Compound, Symmetry, System, Method, Remark, Result, expt.
Ag2GeO2, No. 15, [001] axis strained uniaxially by +2%, DFT-PBEsol, -, "hole eff. mass (directional harmonic avg.) 0.837 m_0; strain energy E_s 1.608 meV atom⁻¹; uniaxial stress (+ tensile, − compressive) 1.867 GPa", -
K2Ge2Cl3Br3, P-4m2, on the lattice of Rb2Ge2Cl3Br3, DFT-PBEsol, -, hole eff. mass (directional harmonic avg.) 0.035 m_0, -
CaCo2HfO6, No. 155, -, BLYP, doubtful, hole eff. mass (directional harmonic avg.) 1.980 m_0, -
In5AlP6, No. 115, at 3 GPa, vdW-DF, doubtful: the result may owe much to the strain of another method's geometry, hole eff. mass (directional harmonic avg.) 0.220 m_0, -
CsLuS2O8, No. 12, -, DFT-PBE, doubtful, hole eff. mass (directional harmonic avg.) 3.572 m_0, -
ordered Ga0.5Al0.5N, No. 156, "(0001) biaxial strain, ε_∥ = +2.4%, ε_⊥ = 0", DFT-PBE, -, hole eff. mass (directional harmonic avg.) 0.580 m_0; strain energy E_s 17.52 meV atom⁻¹; half-trace of the in-plane stress tensor (compression negative) 10.07 GPa, -
BiTaCl8, P2, -, PBE+D3(BJ), doubtful, hole eff. mass (directional harmonic avg.) 1.872 m_0, -
cubic perovskite silver tantalate, -, -, DFT (LDA), -, hole eff. mass (directional harmonic avg.) 1.536 m_0, -
ordered InCl0.5Br0.5, No. 123, -, DFT (LDA), -, hole eff. mass (directional harmonic avg.) 0.143 m_0, -
ordered Mg0.25Cd0.25Zn0.5O, No. 1, -, DFT-PBE, doubtful: it relaxed to a cell whose proportions differ from the given one's by over 8%, hole eff. mass (directional harmonic avg.) 0.630 m_0; relative energy vs. Amm2 ordering -5.383 meV atom⁻¹, -
MgTiO3, Pm-3m, -, DFT-r2SCAN, doubtful, hole eff. mass (directional harmonic avg.) 1.380 m_0, -
ordered GaTe0.25Se0.5S0.25, No. 156, "under uniaxial strain of +1% in the [11-20] direction, other dimensions fixed", PBE+D3(BJ), -, "hole eff. mass (directional harmonic avg.) 0.263 m_0; strain energy E_s 0.580 meV atom⁻¹; uniaxial stress (+ tensile, − compressive) 0.863 GPa", -
orthorhombic La2TiO5, -, -, DFT-r2SCAN, -, hole eff. mass (directional harmonic avg.) 2.182 m_0, -
LuY2O4Cl, No. 123, -, DFT-PBE, -, hole eff. mass (directional harmonic avg.) 1.165 m_0, -
Sr2HfTiO6, Pmm2, -, rSCAN, doubtful, hole eff. mass (directional harmonic avg.) 1.289 m_0, -
CdMgC2S6, R-3, +1% biaxial strain in the (0001) plane, DFT-PBEsol, -, hole eff. mass (directional harmonic avg.) 1.100 m_0, -
PbSnSSe, Amm2, -1% uniaxial strain along [100], rev-vdW-DF2, -, "hole eff. mass (directional harmonic avg.) 0.141 m_0; strain energy E_s 0.465 meV atom⁻¹; uniaxial stress (+ tensile, − compressive) -0.541 GPa", -
K2SnBr6 (potassium hexabromostannate), No. 225, at 2 GPa, DFT (LDA), doubtful, hole eff. mass (directional harmonic avg.) 0.788 m_0, -
LaYLu2O6, No. 6, -, revTPSS, doubtful, hole eff. mass (directional harmonic avg.) 0.982 m_0, -
ordered LaGa0.5Al0.5O3, No. 12, -, DFT (LDA), doubtful, hole eff. mass (directional harmonic avg.) 1.496 m_0, -
TiSi3O8, No. 143, at 1.5 GPa, DFT-r2SCAN, -, hole eff. mass (directional harmonic avg.) 1.928 m_0, -
ordered W0.5Mo0.5SeTe, No. 187, -, DFT (LDA), doubtful, hole eff. mass (directional harmonic avg.) 0.920 m_0, -
Ti2N2O, No. 36, -1% equibiaxial strain in (100), DFT-PBEsol, doubtful, hole eff. mass (directional harmonic avg.) 1.953 m_0, -
PbSi4C5, No. 160, -1.2% equibiaxial strain in (0001), DFT-r2SCAN, -, hole eff. mass (directional harmonic avg.) 0.590 m_0, -
AlBN2, No. 8, at 12 GPa, rev-vdW-DF2, doubtful, hole eff. mass (directional harmonic avg.) 1.012 m_0, -
M'-yttrium tantalate, -, -0.75% equibiaxial strain in (001), DFT-PBE, -, hole eff. mass (directional harmonic avg.) 1.868 m_0; strain energy E_s 1.203 meV atom⁻¹; half-trace of the in-plane stress tensor (compression negative) -2.038 GPa, -
CaTiO3, P4mm, on the lattice of PbTiO3, PBE+SOC, doubtful, hole eff. mass (directional harmonic avg.) 1.481 m_0, -
Sr2SO5, C2/m, -, SCAN, doubtful, hole eff. mass (directional harmonic avg.) 2.203 m_0, -
rutile-type silica, -, at 8 GPa, PBE+D3(BJ), -, hole eff. mass (directional harmonic avg.) 1.216 m_0; G_H 219.8 GPa; polycrystalline Young's modulus (Hill) 538.2 GPa; second-order elastic constant C11 458.8 GPa; second-order elastic constant C12 249.2 GPa, "SiO2 (P42/mnm) at ambient pressure: shear modulus 220 GPa (ultrasonic sound velocities); SiO2 (stishovite (rutile structure), P42/mnm) at ambient pressure: C11 453 GPa (298 K); SiO2 (stishovite, P42/mnm) at ambient pressure: Young's modulus 536.2 GPa, C12 207 GPa (Brillouin scattering)"
cubic perovskite lead metastannate, -, -, optB88-vdW, doubtful, hole eff. mass (directional harmonic avg.) 1.587 m_0, -
Cd3HgZn2S6, No. 156, -, DFT-PBE, -, hole eff. mass (directional harmonic avg.) 0.362 m_0, -
GaAl6As7, No. 160, -, DFT-PBEsol, -, hole eff. mass (directional harmonic avg.) 0.199 m_0, -